DFT results

PET-OMAD-S+D3(BJ) (machine-learned potential) gives rutile SnO2 in P42/mnm (remark: without LO-TO splitting) a top optical phonon of 741 cm-1. Measurements on it find a highest zone-centre phonon of 779.2 cm⁻¹ (rutile, powder, Raman).

hybrid DFT (HSE06) predicts that chalcopyrite GaAgSe2 (remark: without LO-TO splitting) has a top optical phonon of 241 cm-1. Experimentally, it has a highest zone-centre phonon of 254.8 cm⁻¹ (Raman scattering).

DFT (r2SCAN) gives Mg4As2O in I4/mmm (remark: without LO-TO splitting) a top optical phonon of 517 cm-1.

HISS gives Al2AgNaS4 in I-4 (+2% biaxial strain in the (001) plane) (remark: without LO-TO splitting) a top optical phonon of 458 cm-1.

DFT (r2SCAN) predicts that ZnSrO2 in R-3m (at 12 GPa) (remark: without LO-TO splitting) has a top optical phonon of 843 cm-1.

DFT (r2SCAN) gives ordered Mg0.4Cd0.2Hg0.4Te in R3m (remark: without LO-TO splitting) a top optical phonon of 268 cm-1.

PET-OMat-S (machine-learned potential) gives Cs2ZnCl4 in I4/mmm (remark: without LO-TO splitting) a top optical phonon of 226 cm-1.

DFT (r2SCAN) gives Ag4LuLa3O4 in I4mm (remark: without LO-TO splitting) a top optical phonon of 562 cm-1.

rVV10 gives ordered Al2Se1.5S1.5 in Cm (+1% uniaxial strain along [001]) (remark: without LO-TO splitting) a top optical phonon of 480 cm-1.

BEEF-vdW predicts that alpha-PdTi (+2.4% biaxial strain in the (100) plane, other dimensions held) (remark: without LO-TO splitting) has a top optical phonon of 210 cm-1.

PET-OMat-S (machine-learned potential) predicts that HfNb2MoO6 in R3 (on the lattice of HfV2MoO6) (remark: without LO-TO splitting) has a top optical phonon of 583 cm-1.

MACE-MPA-0 (machine-learned potential) gives Ti4Ir in I4/m (remark: without LO-TO splitting) a top optical phonon of 245 cm-1.

DFT (r2SCAN) gives SnGeSi in C2/m (-2.4% biaxial strain in the (100) plane, other dimensions held) (remark: without LO-TO splitting) a top optical phonon of 466 cm-1.

HSE03 predicts that γ-MoC in P-6m2 (-2% biaxial strain in the (0001) plane) (remark: without LO-TO splitting) has a top optical phonon of 651 cm-1.

SevenNet-l3i5 (machine-learned potential) gives Nb6Cr in C2/m (+1% uniaxial strain along [100]) (remark: without LO-TO splitting) a top optical phonon of 232 cm-1.

DFT (LDA) gives Sc2SbTe in R-3m (remark: without LO-TO splitting) a top optical phonon of 231 cm-1.